Calculated properties

Within MACE-MPA-0 (machine-learned potential), MgPbSn2Se4 (P2/m) is found to have a volume of 27.0 Å^3/atom.
orthorhombic BaAsF (Cmcm) was studied in r²SCAN, where its volume equals 24.1 Å^3/atom.
Within r²SCAN, Zn2Pt3 (R-3m) is found to have a volume of 14.8 Å^3/atom.
Within PET-MAD-S 1.6 (machine-learned potential), VNbWRu3 (P4mm) is found to have a volume of 14.7 Å^3/atom.
Within LDA, cubic CsHgCl$_3$ (Pm$\bar{3}$m) is found to have a volume of 28.5 Å^3/atom. As measured, it has a volume of 32.20 Å³/atom (diffraction).
Within r²SCAN, Zr2InB (R-3m) is found to have a volume of 19.7 Å^3/atom.
Within r²SCAN, monoclinic BaSbAs$_2$ (C2/m) (2 GPa) is found to have a volume of 28.8 Å^3/atom.
tetragonal IrPt$_{12}$Ga$_3$ (P4/mmm) was studied in SevenNet-0 (machine-learned potential), where its volume equals 15.4 Å^3/atom.
monoclinic Cd$_3$Zn$_3$SeTe$_5$ (P2/m) was studied in PBEsol, where its volume equals 24.3 Å^3/atom.
Zr5WZn2 (I4/mmm) (-1% biaxial strain in the (110) plane) was studied in r²SCAN, where its volume equals 19.5 Å^3/atom.
monoclinic Sr$_2$AuAsO$_6$ (C2/m) (+1.5% (010) biaxial strain) was studied in r²SCAN, where its volume equals 13.5 Å^3/atom.
VWS2Se2 (P-6m2, #187) was studied in HSE06+D3(BJ), where its volume equals 17.6 Å^3/atom.
Within BEEF-vdW, orthorhombic HfTiGe$_2$O$_8$ (Imm2) (-0.75% (001) biaxial strain) is found to have a volume of 10.7 Å^3/atom.
Within MS0, cubic MgSn$_3$N (Pm$\bar{3}$m) is found to have a volume of 21.3 Å^3/atom.
Within HSE06, monoclinic In$_6$PN$_2$Sb$_3$ (Cm) is found to have a volume of 26.3 Å^3/atom.
Within PBEsol, Si3Mo2C2N3 (R3m) (at 16 GPa) is found to have a volume of 8.3 Å^3/atom.
tetragonal CoPd$_4$Al$_5$ (P4/mmm) was studied in PBEsol, where its volume equals 13.6 Å^3/atom.
Within PBEsol, Pt3Se (Cmcm) (at 12 GPa) is found to have a volume of 15.3 Å^3/atom.
Within r2SCAN+rVV10, tetragonal Sc$_4$IrCu$_3$ (I4/mmm) (I4/mmm chemical order, 50% hetero-pairs) is found to have a volume of 16.7 Å^3/atom.
tetragonal BaYRe$_4$P$_4$ (P4/mmm) (3 GPa) was studied in HSE06, where its volume equals 17.9 Å^3/atom.
Within r²SCAN, monoclinic CuNbO$_3$ (C2/m) is found to have a volume of 13.7 Å^3/atom. Experimentally, it has a volume of 13.54 Å³/atom (diffraction).
Within r²SCAN, hexagonal InGaS$_3$ (P6$_1$) (+2% (0001) biaxial strain) is found to have a volume of 24.5 Å^3/atom.
Within r²SCAN, monoclinic FePd$_8$Cu$_2$ (C2/m) (-1% (001) biaxial strain) is found to have a volume of 14.0 Å^3/atom.
Within PBEsol, hexagonal Sc$_3$RuIr$_2$Pb$_3$ (P$\bar{6}$2m) is found to have a volume of 18.9 Å^3/atom.